Calculated properties

Formula	Space group	Case	Functional	Remark	Computed lowest direct band-gap energy E_dir [eV]	experimental value
BiSbO4	Cmmm	-	TPSS	-	1.903	-
Ga4P2AsSb	P-42m	-	LDA (VWN)	doubtful: the gap is so narrow that the bands may be crossed or inverted	0.139	-
alpha-Li3Sb	-	-	SCAN	-	2.267	Li3Sb (Fm-3m): smallest direct gap 3.1 eV (film, optical)
GaAlN2	Pmn2_1	biaxially strained by +1.6% in the (001) plane, cell otherwise fixed	DFT-LDA	-	2.642	-
cubic BaTiO3	Pm-3m	started as Pmmm	hybrid DFT (HSE06)	-	3.136	band gap 3.41 eV (thermal gap from high-temperature equilibrium conductivity (above 600 C), conductivity minimum vs PO2)
ZnSiO3 ilmenite	-	at 4.5 gigapascals	hybrid DFT (HSE06)	-	6.350	-
Ga7AlP3As5	Cm	-	PBE+D3(BJ)	-	0.795	-
YInN2	R-3m	-	GW (G₀W₀@PBE)	-	2.598	-
InGa2P2As	Cm	-	HSE06+D3(BJ)	-	1.703	-
Ca3BN2Br3	R32	+3% biaxial strain in the (0001) plane, other dimensions held	DFT (r2SCAN)	-	3.689	-
GeSiO4	P-6m2	-	HSE06@PBE	-	5.915	-
double perovskite Ba2YNbO6	-	under biaxial strain of -2% in the (111) plane	HSE06@PBE	-	4.839	unstrained Ba2YNbO6 (Fm-3m): band gap 3.8 eV (powder, diffuse reflectance)
2H-WSe2	-	under biaxial strain of +3% in the (0001) plane	DFT-LDA	-	1.265	unstrained WSe2 (P63/mmc): smallest direct gap 1.62 eV (300 K, piezoreflectance)
Mg3As2	P-3m1	using the Mg3P2 cell parameters	DFT (PBE)	-	1.357	unstrained Mg3As2 (cubic, Ia-3): band gap 2.6 eV
zinc-blende GeC	F-43m	-	DFT (r2SCAN)	-	3.755	-
MgHgF4	Cmmm	biaxially strained by +1.6% in the (100) plane, cell otherwise fixed	HSE06@PBE	-	4.321	-